Simulation summary

laitakarite (Bi$_4$Se$_3$), ε_[1$\bar{1}$00] = -4.5%, uniaxial
functional: SCAN+rVV10
V/N: 29.8 Å³/atom
observed: unstrained Bi4Se3 (R-3m): volume 30.08 Å³/atom (diffraction)

r-boron nitride, ε_[11$\bar{2}$0] = +1.5%, uniaxial
functional: GFN1-xTB (tight binding)
V/N: 9.3 Å³/atom
observed: unstrained BN (F-43m): volume 5.91 Å³/atom (diffraction)

Co$_2$NiSi$_6$ in P$\bar{3}$m1
functional: rSCAN
V/N: 12.6 Å³/atom

LaTaTe$_4$ in Cmc2$_1$
functional: SG4
remark: doubtful: it relaxed to a cell whose proportions differ from the given one's by over 8%
V/N: 29.9 Å³/atom

TiNb3B4 in Cm
functional: MS-PBEl
V/N: 11.2 Å³/atom

BLiO$_4$Si in I$\bar{4}$
functional: r2SCAN
V/N: 9.4 Å³/atom
observed: volume 9.29 Å³/atom (diffraction)

GaLa$_2$Ni in R3m
functional: AM05
V/N: 23.2 Å³/atom

Au$_3$PdZr$_2$ in P4mm
functional: PBEsol
V/N: 17.9 Å³/atom

Cu$_2$NiSc$_3$ in Cmmm, -1.5% biaxial strain parallel to (001)
functional: r2SCAN
V/N: 16.3 Å³/atom

Ba2ZrPdO6 in Fm-3m
functional: r²SCAN+D3(BJ)
V/N: 13.6 Å³/atom

AlAs$_2$In$_2$Sb in I$\bar{4}$m2, at a pressure of 3 GPa
functional: PBEsol
V/N: 26.9 Å³/atom

BCNbTaW$_2$ in P1
functional: PBEsol
V/N: 13.2 Å³/atom

Ag$_2$CdPbS$_2$Se$_2$ in Fmm2
functional: PET-OMAD-S (machine-learned potential)
V/N: 26.2 Å³/atom

KTe$_2$Y in R3m
functional: PBEsol
V/N: 34.6 Å³/atom

Au$_2$MgTi in P6$_3$/mmc
functional: PET-MAD-S 1.6 (machine-learned potential)
V/N: 18.1 Å³/atom

InAlSb2 in P3m1, +3% biaxial strain in the (11-20) plane
functional: PBEsol
V/N: 33.0 Å³/atom

AlIn$_2$Mg in I$\bar{4}$m2, +1.5% biaxial strain parallel to (001)
functional: r2SCAN
V/N: 22.3 Å³/atom

Ga$_6$ScY$_2$ in P6/mmm
functional: r2SCAN
V/N: 20.1 Å³/atom

Mg4TaNbN6 in Cm, at 2.5 GPa
functional: r2SCAN
V/N: 12.0 Å³/atom

Li$_2$RhSb in F$\bar{4}$3m
functional: PBEsol
V/N: 14.8 Å³/atom

Co$_2$MnSe$_4$Zn in P$\bar{4}$2m
functional: PBEsol
remark: doubtful
V/N: 19.7 Å³/atom

Fe$_2$Hf$_3$Ni in P4/mmm
functional: r²SCAN+rVV10
V/N: 15.2 Å³/atom

B$_2$GaP$_2$Sb in P3m1
functional: r2SCAN
V/N: 16.7 Å³/atom

AgCdY$_2$ in P4/mmm
functional: HISS
V/N: 25.4 Å³/atom